Computed values

PET-OMat-S (machine-learned potential) gives ScZrSnC [P-3m1, No. 164] a V/N of 18 Å^3/atom.
PBEsol gives Zn4Cd2Te5Se [Cm, No. 8] a V/N of 29 Å^3/atom.
r2SCAN predicts that Cu2AlSi2 [P-3m1, No. 164] has a V/N of 15 Å^3/atom.
r²SCAN+rVV10 gives GaBNAs [P-6m2, No. 187] (under an applied pressure of 2 GPa) a V/N of 15 Å^3/atom.
Experiment gives In (I4/mmm) a volume of 26.14 Å³/atom (diffraction). PBEsol gives In [I4/mmm] a V/N of 26 Å^3/atom.
HSE12 predicts that Pt2CuAl [P4/mmm, No. 123] has a V/N of 14 Å^3/atom.
PET-OMat-S (machine-learned potential) predicts that Au3TaTe4 [P-43m, No. 215] has a V/N of 32 Å^3/atom.
MACE-MPA-0 (machine-learned potential) predicts that SrInO3 [Pm-3m, No. 221] has a V/N of 15 Å^3/atom.
HSE06 gives MoSi [Pm-3m, No. 221] a V/N of 14 Å^3/atom.
PET-OMat-S (machine-learned potential) gives Rb2VBr4I2 [C2/m, No. 12] a V/N of 38 Å^3/atom.
HSE06 predicts that VMoSi3Ge [Cm] (+4.5% biaxial strain in the (100) plane) has a V/N of 14 Å^3/atom.
PBEsol+D3(BJ)-ATM gives NaAlAsH [P63mc] a V/N of 18 Å^3/atom.
LDA gives Ga4SnSb2Te [I-42m, No. 121] (under an applied pressure of 2 GPa) a V/N of 27 Å^3/atom.
HSE06 gives SrCaWMoO8 [I-4] a V/N of 14 Å^3/atom.
Experiment gives La2O3 (Ia-3) a volume of 18.62 Å³/atom (diffraction). r2SCAN gives La2O3 [Pnma, No. 62] a V/N of 16 Å^3/atom.
PET-OMAD-S (machine-learned potential) predicts that TaVNi6 [Cmmm, No. 65] (uniaxially strained by +2% along [100]) has a V/N of 11 Å^3/atom.